Calculated properties

formula & space group & case & method & remark & result & measured \\
\hline
Ti$_{2}$AlCuO$_{6}$ & R3 & -1.2% biaxial strain parallel to (0001) & r2SCAN meta-GGA & - & calculated lowest direct band-gap energy E$_{dir}$ 1.135 eV & - \\
CuK$_{5}$Se$_{3}$ & P$\bar{6}$2m & - & PBE+D3 & - & m$_{e}$* 0.25 m0 & - \\
MoNb$_{2}$VSi$_{8}$ & P4/mmm & - & PET-OMat-S (machine-learned potential) & without LO-TO splitting & top zone-centre optical mode 389 cm-1 & - \\
AuInI4 & R-3m & - & PBE+D3(BJ) & - & crystallographic density D$_{x}$ 6.764 g/cm^3; average distance from each atom to its closest neighbor 3.009 angstrom; lattice parameter along the a axis 4.214 angstrom; c 78.48 angstrom; mean distance d$_{avg}$ of the 6 nearest atoms from the Au site 2.926 angstrom & - \\
TiO2 & P3121 & - & DFT (PBEsol) & - & calculated bandgap energy 3.41 eV & TiO2 (tetragonal): band gap 3.05 eV \\
ordered CuS$_{0.5}$Se$_{0.5}$ & P3m1 & -1.5% biaxial strain parallel to (0001) & DFT-LDA & - & lattice strain perpendicular to the (0001) planes 0.877 % & - \\
YGaN$_{2}$ & P3m1 & - & DFT (PBE) & - & B$_{0}$ 118 GPa & - \\
WNBr & - & sheet & DFT (PBEsol) & - & density of states within about 0.2 eV of the Fermi energy 0.490 states/eV per atom & - \\
Ru2Cu & Fm-3m & - & DFT (PBE) & - & average volume per atom 15.1 Å3/atom & - \\
NaCaAsO4 & Pnma & - & DFT (PBE) & - & average volume per atom 14.8 Å3/atom & volume 14.32 Å³/atom (173 K, diffraction) \\
In$_{2}$Sc$_{3}$Y$_{2}$N$_{7}$ & R3m & -1% biaxial strain parallel to (0001) & DFT (PBEsol) & - & lattice strain perpendicular to the (0001) planes 0.551 % & - \\
TaHfC$_{2}$ & P4/mmm & - & r2SCAN meta-GGA & - & formation enthalpy -0.97 eV atom⁻¹ & - \\
Ge$_{2}$Sb$_{2}$Te$_{5}$ & Cm & - & PET-MAD-S 1.6 (machine-learned potential) & - & average volume per atom 31.8 Å3/atom & - \\
LiAlCl4 & P-4m2 & - & PBE+D3 & - & formation enthalpy -1.45 eV atom⁻¹ & - \\
Ti$_{3}$Ba$_{4}$O$_{10}$ & Cmce & uniaxial strain ε = -1.2% along [010] & DFT (PBEsol) & - & lattice parameter along the a axis 5.638 angstrom; cell parameter along the b axis 5.568 angstrom; c 29.19 angstrom; crystallographic density D$_{x}$ 6.183 g/cm^3; average distance from each atom to its closest neighbor 2.144 angstrom; minimum distance from Ba to its nearest neighbors 2.723 angstrom & - \\
ordered InSe$_{0.75}$S$_{0.25}$ & Cm & +1.5% biaxial strain parallel to (100) & PET-MAD-S 1.6+D3(BJ) (machine-learned potential) & - & energy difference ΔE with respect to the unstrained lattice 3.740 meV per atom; average of the two in-plane principal stresses (tension taken as positive) 1.290 GPa & - \\
Mo$_{2}$Nb$_{2}$S$_{7}$Se & P3m1 & - & GFN1-xTB (tight binding) & without LO-TO splitting & top zone-centre optical mode 396 cm-1 & - \\
In$_{4}$Te$_{2}$SeS & P3m1 & -4.5% (0001) biaxial strain, out-of-plane dimension fixed & DFT-LDA & doubtful: the gap is so narrow that the bands may be inverted & m$_{e}$* 0.06 m0 & - \\
HfZrPb$_{2}$O$_{6}$ & R3m & - & DFT (PBE) & without LO-TO splitting & top zone-centre optical mode 776 cm-1 & - \\
GaAuTe$_{2}$ & P3m1 & - & MACE-MPA-0 (machine-learned potential) & - & formation enthalpy -0.21 eV atom⁻¹ & - \\
SbB$_{2}$As$_{3}$ & P$\bar{3}$m1 & - & DFT-LDA & - & density of states within about 0.4 eV of the Fermi energy 0.313 states/eV per atom & - \\
ZnCd$_{2}$Te$_{3}$ & I$\bar{4}$m2 & - & PET-MAD-S 1.6 (machine-learned potential) & - & formation enthalpy -0.58 eV atom⁻¹ & - \\
NbSiC2 & P3m1 & -1.6% biaxial strain in the (0001) plane & PET-OMat-S (machine-learned potential) & - & average volume per atom 12.2 Å3/atom & - \\
PbKCl$_{3}$ & Pm$\bar{3}$m & - & PBE0@PBE & - & calculated bandgap energy 3.46 eV & - \\